Task: estimate the DFT-LDA result for GeSi₃C₃Sn (P3m1, no. 156).
Answer: density of states within about 0.2 eV of the Fermi level 0.161 states/eV per atom

Q: What does DFT (PBE) give for NaIn₃ (Pm3̄m, no. 221) (remark: doubtful: the k-mesh, or the interpolation on it, may be too coarse)?
A: The density of states within about 0.2 eV of the Fermi level is 0.498 states/eV per atom.

Q: What does r2SCAN meta-GGA give for Zr₂MoRu₃Si₃ (Amm2, no. 38) (biaxially strained by +1.5% in the (001) plane, cell otherwise fixed)?
A: The density of states within about 0.2 eV of the Fermi level is 0.574 states/eV per atom, the energy relative to the unstrained cell is 10.13 meV/atom and the mean in-plane stress, positive in tension is 6.990 GPa.

Q: What does DFT (PBEsol) give for ThOs₂Ge₂ (I4/mmm, no. 139)?
A: The density of states within about 0.2 eV of the Fermi level is 0.557 states/eV per atom, the shear modulus (Hill average) is 79.20 GPa, the Young's modulus (Hill average) is 207.6 GPa, the elastic constant C11 is 266.1 GPa, the elastic constant C12 is 134.3 GPa and the elastic constant C13 is 141.0 GPa.

Task: estimate the r2SCAN meta-GGA result for PdNiGe₂ (Pmn2₁, no. 31) ((001) plane strained biaxially by +3.6%).
Answer: density of states within about 0.2 eV of the Fermi level 0.287 states/eV per atom

Task: estimate the DFT (PBE) result for AuNi2Sn (Fm-3m).
Answer: density of states within about 0.2 eV of the Fermi level 0.553 states/eV per atom and mean Fermi velocity 6.410 10⁵ m/s

Q: What does DFT (PBEsol) give for Nb₂W₂Mo₃ (R3m, no. 160) (under an applied pressure of 20 GPa)?
A: The density of states within about 0.2 eV of the Fermi level is 0.754 states/eV per atom.

Task: estimate the DFT (PBE) result for AgCuS₂ (P2₁/c, no. 14) (biaxially strained by +2.4% in the (001) plane, cell otherwise fixed).
Answer: density of states within about 0.2 eV of the Fermi level 0.409 states/eV per atom, energy relative to the unstrained cell 7.838 meV/atom and mean in-plane stress, positive in tension 2.582 GPa

Task: estimate the DFT (PBEsol) result for PbRuO₃Se (Amm2, no. 38) (in the PbRuO₃S lattice).
Answer: density of states within about 0.2 eV of the Fermi level 0.727 states/eV per atom, spin polarisation near the Fermi level -6.11 % and largest spin moment on one atom 0.668 μB

Q: What does DFT-LDA give for HfTiW₂Si₄ (Pm, no. 6)?
A: The density of states within about 0.2 eV of the Fermi level is 0.352 states/eV per atom.

Q: What does LAK give for AuAlSe2 (P3m1)?
A: The density of states within about 0.2 eV of the Fermi level is 0.151 states/eV per atom and the mean Fermi velocity is 2.693 10⁵ m/s.

In the lab, TaSe2 (P63/mmc) shows a plasma energy of 0.746 eV (along c, from the spectral weight below 2,000 cm⁻¹, by infrared reflectivity, on a single crystal).
Q: What does PBE+D3(BJ) give for TaSe₂ (P6₃/mmc, no. 194)?
A: The density of states within about 0.2 eV of the Fermi level is 0.775 states/eV per atom, the Drude plasma energy (mean over directions) is 3.228 eV, the Drude plasma energy (in the basal plane) is 3.555 eV, the Drude plasma energy (along c) is 2.449 eV, the resistivity times mean free path, ρλ (mean over directions) is 15.86 10⁻¹⁶ Ω m² and the resistivity times mean free path, ρλ (in the basal plane) is 12.40 10⁻¹⁶ Ω m².

Task: estimate the DFT-LDA result for Hf2ZrNiSi4 (Pm) (-1% uniaxial strain along [010]).
Answer: density of states within about 0.2 eV of the Fermi level 0.543 states/eV per atom

Task: estimate the DFT (PBEsol) result for CdCrS₂ (R3m, no. 160).
Answer: density of states within about 0.2 eV of the Fermi level 0.520 states/eV per atom, mean Fermi velocity 2.768 10⁵ m/s, spin polarisation near the Fermi level 100 % and largest spin moment on one atom 3.511 μB

Measurements on Ni (Fm-3m) find a shear modulus of 76 GPa (electroformed), a Young's modulus of 210 GPa (approximate) and a C11 of 250 GPa (298 K).
Q: What does revPBE give for Ni (Fm-3m)?
A: The density of states within about 0.2 eV of the Fermi level is 1.731 states/eV per atom, the mean Fermi velocity is 2.717 10⁵ m/s, the spin polarisation near the Fermi level is -79.77 %, the shear modulus (Hill average) is 88.58 GPa, the Young's modulus (Hill average) is 228.7 GPa and the elastic constant C11 is 256.1 GPa.

Task: estimate the DFT (PBEsol) result for Fe3Co5 (Amm2) (-2.4% biaxial strain in the (001) plane) (remark: doubtful).
Answer: density of states within about 0.2 eV of the Fermi level 1.308 states/eV per atom, spin polarisation near the Fermi level -24.87 % and energy relative to the unstrained cell 9.204 meV/atom